Computed values

NaMgAs (P4/nmm), -2.25% biaxial strain in (001), no Poisson relaxation by optB86b-vdW → energy relative to the unstrained cell 7.374 meV/atom, mean in-plane stress, positive in tension -2.208 GPa
Co3Cu3Sn2 (R-3m) by DFT-LDA → computed band gap 0.00 eV
antiperovskite Ca3SbN, +1% [110] uniaxial strain by DFT (PBE) → energy relative to the unstrained cell 0.838 meV/atom, uniaxial stress, positive in tension 1.146 GPa
1T-PdSe2 (P-3m1), at 3 GPa by optB88-vdW → computed band gap 0.00 eV [experimental value: PdSe2 (Pbca) at ambient pressure: band gap = 0.4 eV (thermal gap)]
Cr2Fe2C (P4/mmm) by r2SCAN meta-GGA (remark: doubtful) → computed band gap 0.00 eV
SnHgTeSe, free-standing 2D crystal by DFT (PBE) (remark: doubtful) → work function 4.59 eV
SrCaHf2O6 (P4/mmm) by revTPSS (remark: doubtful: it includes the strain energy of another functional's geometry) → formation energy -3.33 eV/atom
Bi2GaAlO6 (P-6m2) by PW91 → computed band gap 1.39 eV
GeSi2 (Cm), +2% [100] uniaxial strain by DFT (PBEsol) → lattice constant a 14.77 Å, lattice constant b 3.880 Å, lattice constant c 9.236 Å, density 3.364 g/cm³, mean distance to the nearest neighbour 2.374 Å, shortest distance from Ge to its first shell of neighbours 2.396 Å
TiCrWN3 (P3m1), at 6 GPa by DFT (PBEsol) → volume 9.1 Å³/atom
Sr2PbSnO6 (P4/mmm) by DFT (PBEsol) → density 6.949 g/cm³, mean distance to the nearest neighbour 2.222 Å, lattice constant a 5.865 Å, lattice constant c 4.148 Å, mean distance from the Sr site to its 12 nearest neighbours 2.933 Å
LuPbAsI2 (P-6m2) by HSE06 hybrid DFT → computed smallest direct gap 1.371 eV
LuGe2TaO6 (Fm-3m) by MACE-MPA-0 (machine-learned potential) → volume 14.0 Å³/atom
CdGeBi2 (P-4m2) by DFT (PBE) → density of states within about 0.2 eV of the Fermi level 0.514 states/eV per atom
PtSSe, free-standing 2D crystal, +3% equibiaxial in-plane strain by DFT (PBE) → ionization potential 5.86 eV
cubic PbHfO3 (Pm-3m) by rev-vdW-DF2 → volume 14.1 Å³/atom [experimental value: PbHfO3 (Pbam): volume = 14.12 Å³/atom (diffraction)]
Mg2SnSiN4 (I-4), biaxially strained by +1.5% in the (100) plane by DFT (PBEsol) → energy relative to the unstrained cell 3.446 meV/atom, mean in-plane stress, positive in tension 3.042 GPa
ZnLa2O4 (I4/mmm), sheared by +1.12% between the [110] and [001] axes by MACE-MPA-0+D3(BJ) (machine-learned potential) → energy relative to the unstrained cell 0.261 meV/atom, shear stress 0.544 GPa
CdZnSn2O6 (R3), +3.6% shear strain between [0001] and [11-20] by DFT (PBE) → energy relative to the unstrained cell 1.039 meV/atom, shear stress 0.744 GPa
KTlAl2F8 (Cmmm), +2% biaxial strain in (001), no Poisson relaxation by DFT (PBEsol) → mean distance to the nearest neighbour 1.992 Å, shortest distance from K to its first shell of neighbours 2.920 Å, longest distance from K to its first shell of neighbours 2.920 Å
Cu3GeO4 (Cm), at the lattice parameters of Sn3GeO4 by rev-vdW-DF2 → density of states within about 0.2 eV of the Fermi level 0.768 states/eV per atom
body-centered cubic Mo, 9 GPa by DFT (PBE) → computed band gap 0.00 eV [experimental value: Mo (Im-3m) at ambient pressure: band gap = 0 eV (a metal, no gap)]
ZrO2 (P4_2/nmc), biaxially strained by -2.4% in the (001) plane by DFT (PBE) → computed band gap 4.22 eV [experimental value: unstrained ZrO2 (tetragonal, P42/nmc): band gap = 5.8 eV]
Zn2SSe (P3m1), biaxially strained by +2% in the (11-20) plane by r2SCAN meta-GGA → computed smallest direct gap 1.755 eV
NaTiSi2O6 (C2/c), -0.75% uniaxial strain along [100] by MACE-MPA-0 (machine-learned potential) → energy relative to the unstrained cell 0.313 meV/atom, uniaxial stress, positive in tension -1.138 GPa
Sc2GeSiO7 (Cm) by DFT (PBE) (remark: doubtful) → hole mass (harmonic mean over directions) 3.010 m_e
La4Mn3FeSi4 (Pmm2), +3% biaxial strain in (001), no Poisson relaxation by WC (remark: doubtful) → magnetic moment 0.43 μB/atom
CoAg3Cu2Sn6 (P-3m1) by MACE-MPA-0 (machine-learned potential) (remark: without LO-TO splitting) → highest zone-center phonon 208 cm-1
Ag5Pb2O6 (P-31m), biaxially strained by -0.5% in the (11-20) plane by WC → density of states within about 0.4 eV of the Fermi level 0.118 states/eV per atom
ScInAlN3 (I4mm), -1% [110] uniaxial strain by DFT (PBEsol) → lattice constant a 3.141 Å, lattice constant c 13.18 Å, density 5.843 g/cm³, mean distance to the nearest neighbour 2.084 Å, shortest distance from N to its first shell of neighbours 2.041 Å, longest distance from N to its first shell of neighbours 2.438 Å
KAg2AsO4 (I-42m) by DFT-LDA → formation energy -1.11 eV/atom
GeTi2O4 (Fd-3m) by r2SCAN meta-GGA → density of states within about 0.4 eV of the Fermi level 0.497 states/eV per atom, spin polarisation near the Fermi level 88.99 %, largest spin moment on one atom 0.705 μB